Simulation summary

ZnIn2Te4 in I-4 | r2SCAN+D4 | lattice constant a 6.175 Å | lattice parameter c 12.382 Å; vs measured: a = 6.122, c = 12.24 Å (defect chalcopyrite, 298 K)
YAuGe in P63mc | revPBE | heat of formation -0.8 eV/atom
CsCl-type NH4Cl in P-43m | DFT (PBEsol) | elastic modulus C33 48.4 GPa | elastic modulus C44 14.5 GPa | elastic modulus C66 14.5 GPa
NaBrO3 in P213 | MS2 | elastic modulus C33 56.4 GPa | elastic modulus C44 16.2 GPa | elastic modulus C66 16.2 GPa; vs measured: C44 = 15.06 GPa (single crystal)
tetragonal TiBe12 | r2SCAN0 | cell volume per atom 8 Å^3/atom
AlB2-type HfB2 | DFT-LDA | bulk elastic modulus 275 GPa; vs measured: bulk modulus = 282 GPa (powder, radial X-ray diffraction under pressure)
TaNi3 in P21/m | DFT (PBEsol) | magnetic moment 0.0 Bohr magnetons per atom
MnP-type IrSi in Pnma | AM05 | lattice constant a 5.527 Å | b-axis length 3.197 Å | lattice parameter c 6.281 Å; vs measured: a = 5.546 Å (powder, on the paper's own axes)
NaV2O4 in C2/c | vdW-DF3-opt2 | heat of formation -2.4 eV/atom
CrF3 in R-3c | RPBE | Cr spin magnetic moment ms 2.38 μ_B; vs measured: ordered moment = 3 μB (rhombohedral VF3 type, for Cr, neutron diffraction)
LaPO4 in P21/c, with r2SCAN cell and atomic positions | B3LYP | calculated smallest direct band-gap energy Eg,dir 7.77 eV; vs measured: optical gap = 8.0 eV (host exciton creation energy near 10 K)
RbCuZrS3 in Cmcm, with r2SCAN cell and atomic positions | LC-ωPBE | calculated band-gap energy 6.1 eV; vs measured: band gap = 1.44 eV (diffuse reflectance)
Li3N in P6/mmm | PET-OMat (a learned potential that was trained on PBE), at its own relaxed structure and not DFT's | cell volume per atom 11 Å^3/atom; vs measured: volume = 11.36 Å³/atom (diffraction)
FeSi-type MnSi | DFT (PBE) | Mn spin magnetic moment ms 0.99 μ_B; vs measured: ordered moment = 0.4 μB (cubic B20, for Mn, helimagnetic ordered state)
β-FeSO4 | r2SCANh | calculated band-gap energy 2.8 eV
CdCl2-type CoCl2 | r2SCAN+rVV10 | Co spin magnetic moment ms 2.60 μ_B; vs measured: ordered moment = 3.1 μB (rhombohedral, for Co, neutron diffraction)
hcp Zn in P63/mmc | HSEsol | elastic modulus C33 70.1 GPa | elastic modulus C44 42.2 GPa | elastic modulus C66 83.6 GPa; vs measured: C33 = 61.8 GPa (hexagonal, single crystal, 298 K), C44 = 38.3 GPa (single crystal, 298 K, adiabatic), C66 = 67 GPa (hcp, single crystal)
HgTe in F-43m | r2SCAN, corrected for spin-orbit coupling | heat of formation -0.2 eV/atom; vs measured: formation enthalpy = -7.6 kcal/mol (298 K)
BiTeCl in P63mc, based on the r²SCAN-rVV10 crystal structure | PBE0 | calculated band-gap energy 2.4 eV; vs measured: band gap = 0.77 eV (an absorption edge that doping may raise slightly, at 5 K, by infrared transmission, on thin flakes)
Ba2BiInSe5 in Cmc21 | revPBE | calculated band-gap energy 1.1 eV; vs measured: band gap = 1.4 eV
pyrite-type NiSe2 in Pa-3 | DFT (PBEsol) | magnetic moment 0.0 Bohr magnetons per atom
perovskite KCuF3 in I4/mcm | DFT-LDA | magnetic moment 0.0 Bohr magnetons per atom
FeGe(OH)6 in P1 | revPBE+D3 (remark: D3 may have made this false) | bulk elastic modulus 83 GPa; vs measured: FeGe(OH)6 (tetragonal stottite, P42/n): bulk modulus = 78.4 GPa (single crystal, 300 K, high-pressure single-crystal X-ray diffraction)
MgNi3C in Pm-3m | revPBE | heat of formation -0.1 eV/atom